* A15 GeNb3(100) slab in Pm-3n: r2SCAN work function φ 3.8 eV
* rock-salt CaS(100) slab in Fm-3m: r2SCAN ionization potential 5.1 eV
* LiNbO3-type LiO3Ta: HSE06 calculated band gap Eg 5.4 eV; vs experiment: band gap = 4.5 eV (UV absorption edge)
* infinite-layer CaCuO2: r2SCAN magnetic moment 0.0 μB per atom
* CuZn2GaTe4 in I-4: r2SCAN volume 28 A^3/atom
* FeB in Cmcm: r2SCAN volume 8 A^3/atom; vs experiment: FeB (Pnma): volume = 8.23 Å³/atom (300 K, diffraction)
* alpha-CdP2: r2SCAN energy released on O2 uptake 6.37 eV per molecule, relative mass taken up as O2 in the first step 21.4 %
* As3W2(100) slab in C2/m: r2SCAN surface energy σ 0.7 J m-2
* Mn3Zn5 in Cmmm: r2SCAN volume 14 A^3/atom
* vacancy-ordered double perovskite Cl6Cs2W: r2SCAN volume 31 A^3/atom; vs experiment: volume = 29.87 Å³/atom (293 K, diffraction)
* Ge3Ta5 in I4/mcm: the RPA on a reaction (on r2SCAN's orbitals, with some energies from r2SCAN) (remark: from its rivals) exothermicity of N2 uptake (RPA) 3.62 eV per molecule
* DyWB4 in Pbam: r2SCAN (remark: 4f moments left out) magnetic moment 0.0 μB per atom